{"formula": "AgAlF6Sr", "sg": "P-31c", "xc": "DFT (r2SCAN)", "effective mass of conduction electrons within the a–b plane [m_0]": 0.58, "effective electron mass in the c direction [m_0]": 0.66}
{"formula": "BaCsO4V", "sg": "Pnma", "xc": "DFT (r2SCAN)", "electron effective mass along a [m_0]": 5.2, "effective electron mass in the c direction [m_0]": 12, "electron effective mass along the b axis [m_0]": 20}
{"formula": "Rb2AgI3", "sg": "Pnma", "xc": "r2SCAN+rVV10", "electron effective mass along the b axis [m_0]": 0.26, "electron effective mass along a [m_0]": 0.38, "effective electron mass in the c direction [m_0]": 0.43}
{"formula": "Mn3FeNb8O24", "sg": "P2", "xc": "r2SCAN+U", "electron effective mass along the b axis [m_0]": 5.2, "electron effective mass along a [m_0]": 11, "effective electron mass in the c direction [m_0]": 16}
{"formula": "CdS", "sg": "R3m", "xc": "r2SCAN+rVV10", "effective mass of conduction electrons within the a–b plane [m_0]": 0.17, "effective electron mass in the c direction [m_0]": 0.16, "experiment": "CdS (P63mc): electron mass 0.21 m_e (single crystal, in the basal plane), electron mass 0.21 m_e (along c)"}
{"formula": "Ba6O17Ti4Y2", "sg": "P6_3/mmc", "xc": "DFT (r2SCAN)", "effective mass of conduction electrons within the a–b plane [m_0]": 2.7}
{"formula": "KNpF4", "sg": "Cmmm", "xc": "DFT (r2SCAN)", "electron effective mass along a [m_0]": 10, "effective electron mass in the c direction [m_0]": 11, "electron effective mass along the b axis [m_0]": 24}
{"formula": "V5O4(BO3)2", "sg": "P21212", "xc": "r2SCAN+U", "electron effective mass along a [m_0]": 3.1, "effective electron mass in the c direction [m_0]": 15, "electron effective mass along the b axis [m_0]": 41}
{"formula": "La2MgZrO6", "sg": "R-3", "xc": "DFT (r2SCAN)", "effective mass of conduction electrons within the a–b plane [m_0]": 4.0, "effective electron mass in the c direction [m_0]": 2.5}
{"formula": "Ag2Cr2MnSe6", "sg": "C2/m", "xc": "DFT (r2SCAN)", "electron effective mass along a [m_0]": 0.79, "electron effective mass along the b axis [m_0]": 2.1, "electron effective mass perpendicular to the ab plane [m_0]": 7.4}
{"formula": "AgF9Xe", "sg": "I4/m", "xc": "r2SCAN+rVV10", "effective mass of conduction electrons within the a–b plane [m_0]": 14}
{"formula": "TlPbInCl6", "sg": "P312", "xc": "r2SCAN+rVV10", "effective mass of conduction electrons within the a–b plane [m_0]": 0.97, "effective electron mass in the c direction [m_0]": 0.84}
{"formula": "O3TiZn", "sg": "R-3c", "xc": "DFT (r2SCAN)", "effective mass of conduction electrons within the a–b plane [m_0]": 1.5, "effective electron mass in the c direction [m_0]": 0.98}
{"formula": "Li2PaSe6Y2", "sg": "C2/m", "xc": "r2SCAN+rVV10", "electron effective mass m_e* at 11° to [10−1] [m_0]": 0.60, "electron effective mass along the b axis [m_0]": 0.73, "electron effective mass m_e* at 9° to [101] [m_0]": 0.79}
{"formula": "SbCl3", "sg": "Pnma", "xc": "r2SCAN+rVV10", "electron effective mass along the b axis [m_0]": 0.74, "electron effective mass along a [m_0]": 1.6, "effective electron mass in the c direction [m_0]": 2.1}
{"formula": "Cs2AgBr3Cl", "sg": "Amm2", "xc": "r2SCAN+rVV10", "effective electron mass in the c direction [m_0]": 3.7, "electron effective mass along the b axis [m_0]": 7.2}
{"formula": "RbLiHfSe3", "sg": "P21/m", "xc": "r2SCAN+rVV10", "electron effective mass along the b axis [m_0]": 0.28, "electron effective mass along a [m_0]": 2.0, "electron effective mass perpendicular to the ab plane [m_0]": 46}
{"formula": "CCl2Eu2N2", "sg": "C2/m", "xc": "DFT (r2SCAN)", "electron effective mass at 35° from the normal to the ab plane [m_0]": 1.2, "electron effective mass along the b axis [m_0]": 1.6, "conduction-band effective mass at 35° from the a axis [m_0]": 1.7}
{"formula": "ScZrMoO6", "sg": "P42nm", "xc": "r2SCAN+U", "effective mass of conduction electrons within the a–b plane [m_0]": 6.5, "effective electron mass in the c direction [m_0]": 2.8}
{"formula": "C17H16ClN2O2P", "sg": "P-1", "xc": "r2SCAN+rVV10", "m_e* at 2° from b [m_0]": 2.5, "electron mass in a direction 8° away from the perpendicular to the b–c plane [m_0]": 22}
{"formula": "H2I3Ti", "sg": "P6_3/mmc", "xc": "r2SCAN+U+rVV10", "effective mass of conduction electrons within the a–b plane [m_0]": 23, "effective electron mass in the c direction [m_0]": 1.9}
{"formula": "Li2O3Te", "sg": "C2/c", "xc": "r2SCAN+rVV10", "electron effective mass along a [m_0]": 1.4, "electron effective mass along the b axis [m_0]": 1.4}
{"formula": "H3Nb4S8", "sg": "P-6m2", "xc": "r2SCAN+rVV10", "effective mass of conduction electrons within the a–b plane [m_0]": 2.2}
{"formula": "C20H22F4O6S2", "sg": "C2", "xc": "r2SCAN+rVV10", "electron effective mass along the b axis [m_0]": 1.7, "effective electron mass in the c direction [m_0]": 19}